Simulation summary

r2SCAN predicts that K2W3O10 [I4/mmm] has an enthalpy of formation of -2.28 eV per atom. r²SCAN+rVV10 predicts that AgAuIn2Se4 [Pc] has a G-modulus of 11 GPa and a modulus of elasticity of 29 GPa. r²SCAN with spin-orbit coupling in second variation predicts that IrGaFe₂O₆ [R3, no. 146] has an orbital contribution μ_L to the moment of the most magnetic atom in r²SCAN of 0.009 μ_B. r²SCAN+rVV10 gives AgBaP [P6̄m2, no. 187] a total magnetic moment per atom of 0.00 μB/atom. r2SCAN gives CaCu3Ru4O12 [Im-3] a volumetric mass density of 6.75 g/cm^3, a signed distance to the hull of all other phases (positive above) of 1 meV per atom, a cohesive energy (E_coh) of 4.93 eV per atom and an electronic density of states at the Fermi level N(E_F) of 0.31 per eV per atom. r²SCAN+rVV10 predicts that Tl2HgO2 [C2/m] has an atomic volume of 20.8 Å³/atom. r²SCAN+D4 gives La2GeBr2 [R-3m] an atomic volume of 34.0 Å³/atom. In experiments on AlF3 (R-3c), the volume is 10.90 Å³/atom (diffraction). PBE predicts that AlF3 [Pm-3m] (no spin) has an atomic volume of 12.1 Å³/atom. Experimentally, Cr2NiO4 (Fd-3m) has a formation enthalpy of -1375.7 kJ/mol (cubic, 298 K). PBE predicts that Cr₂NiO₄ [Fd3̄m, no. 227] has an enthalpy of formation of -1.59 eV per atom. r2SCAN predicts that Tc₂LaRbO₆ [Pmma, no. 51] has a max. atomic moment of 1.40 μ_B, a magnetic polarization J of 0.00 T and an energy change from FM to the most stable non-FM ordering of -374 meV per magnetic atom. r²SCAN+D4 gives Cl₄O₂Br₂ [C2/m, no. 12] an enthalpy of formation of 0.13 eV per atom. r²SCAN+rVV10 predicts that Mn₂BaN₂ [P3̄m1, no. 164] has an atomic volume of 14.5 Å³/atom. r2SCAN gives Cr2Ru2C [P63/mmc] a bulk modulus K of 228 GPa. PBE predicts that CrKF₄ [Cmc2₁, no. 36] has an enthalpy of formation of -2.76 eV per atom. r²SCAN+U gives Ba₁₂Cr₁₀O₃₁B₂ [P6̄m2, no. 187] (remark: the magnetic order is undecided) a max. atomic moment of 2.33 μ_B, a magnetic polarization J of 0.01 T, a magnitude of the spin polarisation P at the Fermi energy of 24 % and an energy change from FM to the most stable non-FM ordering of -83 meV per magnetic atom. r²SCAN+D4 gives PClF₄ [Cmcm, no. 63] a volumetric mass density of 2.39 g/cm^3 and a signed distance to the hull of all other phases (positive above) of 27 meV per atom.